Computed values

Formula  Space group  Case  Method  Remark  Result  observed
BiSc2SbSe4Te2  -  atomically thin sheet, +2% biaxial strain in its plane  DFT-PBEsol  -  average nearest-neighbor distance 2.810 Å; vertical distance between the top and bottom atoms 6.543 Å; shortest Se–neighbor distance in the first coordination shell 2.640 Å; longest Se–X distance (X = first-shell neighbor) 3.053 Å  -
cubic VAlO3  Pm-3m, cubic  -  vdW-DF  -  DOS near EF (about ±0.2 eV) 0.586 states/eV per atom; spin polarization P close to the Fermi level 100 %; largest on-site spin moment 2.410 μB  -
Pb3GeSe4  -  atomically thin sheet  DFT-PBE  -  theoretical energy gap 0.94 eV  -
trigonal ordered AlP0.5As0.5  P3m1, trigonal  +1% biaxial strain in the (0001) plane  DFT (LDA)  -  volume per atom 21.5 Å³ per atom  -
BaPbSn2O6  Amm2  -  WC  -  theoretical minimum direct energy gap 1.668 eV  -
monoclinic LiFeP2O7 (lithium iron(III) pyrophosphate)  P2_1, monoclinic  spins ferromagnetic  DFT-HSE06  -  largest on-site spin moment 4.306 μB  LiFeP2O7 (P21): ordered moment 4.6 μB (for Fe, at 1.5 K)
ε-iron monosilicide  P2_13, cubic  +1% biaxial strain in the (111) plane, other dimensions held  DFT-HSE06  doubtful: the k-points may have missed a band edge, or a crossing of bands  theoretical energy gap 1.45 eV  unstrained FeSi (B20 (ε), P213): band gap 0.05 eV
monoclinic ordered Zr0.75Ti0.25Si  Pm, monoclinic  -  PET-OMAD-S (machine-learned potential)  without LO-TO splitting  highest-frequency Γ mode without LO–TO splitting 410 1/cm  -